Simulation summary

Formula; Space group; System; Method; Remark; Result; lab value
CoMnF4; Cmmm, #65; transition: Curie; r2SCAN+U fit to orders; -; "Curie-Weiss temperature by the fit to orders -75 K; magnon bandwidth by the fit to orders 14 meV; spin-wave stiffness by the fit to orders 102 meV Å²"; -
PBr2Cl; Pnma, #62; -; r2SCAN+D4; -; volume 32 Å³/atom; -
CsKS3; Cmc21, #36; -; HSE06; -; calculated least direct gap 2.39 eV; -
HgCr(BF4)2; P-1, #2; -; r2SCAN+rVV10; -; calculated band gap 1.9 eV; -
AuZn2AlPo4; I-4, #82; -; r2SCAN+rVV10; -; magnetic moment 0.0 μB/atom; -
Ta5Ge3B; P63/mcm, #193; -; r2SCAN; -; volume 15 Å³/atom; -
Cs2CrSe2; Ibam, #72; -; r2SCAN+rVV10; -; volume 35 Å³/atom; -
Os2OCl8; P-1, #2; -; HSE06+D3; -; calculated band gap 1.7 eV; -
ThPdSn; Pnma, #62; -; r2SCAN; -; bulk modulus 105 GPa; -
AgCoF3; C2/m; -; r2SCAN+U; -; formation energy -1.8 eV/atom; -
cubic yttrium hydride oxide; F-43m, #216; -; PBE; -; "density 4.73 g/cm³; energy above competing phases -23 meV/atom; cohesive energy 5.48 eV/atom"; -
Y3Au2HgIn3; P-62m, #189; -; r2SCAN; -; bulk modulus 86 GPa; -
KFeBO4; C2, #5; -; r2SCAN+U; -; formation energy -2.0 eV/atom; -
Cs2Eu2OTe2; I4/mmm; -; r2SCAN+U, with Eu²⁺ and U = 5 eV; -; "position of the lowest empty 4f level by r2SCAN+U 10.9 eV; position of the highest filled 4f level by r2SCAN+U 0.6 eV"; -
LS2; Aem2, #39; -; r2SCAN; -; volume 12 Å³/atom; Li2Si2O5 (Ccc2): volume = 11.23 Å³/atom (293 K, diffraction)
Ti3Sb; I4/mcm, #140; -; PBE; -; volume 18 Å³/atom; Ti3Sb (Pm-3n): volume = 17.76 Å³/atom (diffraction)
Be2MnO3; Cc; -; r2SCAN; -; "density 3.95 g/cm³; energy above competing phases 105 meV/atom; cohesive energy 5.74 eV/atom"; -
Ag2HgO2; C2/c, #15; -; r2SCAN+rVV10; -; formation energy -0.2 eV/atom; -
RbFe4Nb3O12; P1; -; r2SCAN+U; -; calculated least direct gap 1.12 eV; -
UNbO4(OH)2; Cm, #8; -; r2SCAN+rVV10; -; "largest atomic moment 0.86 μB; magnetisation 0.00 T; lead of parallel spins over the best other order -1 meV per magnetic atom"; -
Al4SiC4; P63mc; -; PBE; -; bulk modulus 153 GPa; bulk modulus = 182 GPa (powder, 295 K, energy-dispersive synchrotron X-ray diffraction to 6 GPa)
Be3P2; Ia-3; -; diffusion Monte Carlo on cohesion (with LDA's fixed nodes); -; cohesive energy by diffusion Monte Carlo 3.63 eV per atom; -
AuNbI6; P-31c, #163; -; r2SCAN+rVV10; -; magnetic moment 0.0 μB/atom; -
MnFe2CoB4; Imm2, #44; -; r2SCAN; the magnetic order is undecided; "largest atomic moment 2.11 μB; magnetisation 0.00 T; size of the spin polarisation at Fermi level 0.0 %; lead of parallel spins over the best other order -8 meV per magnetic atom"; -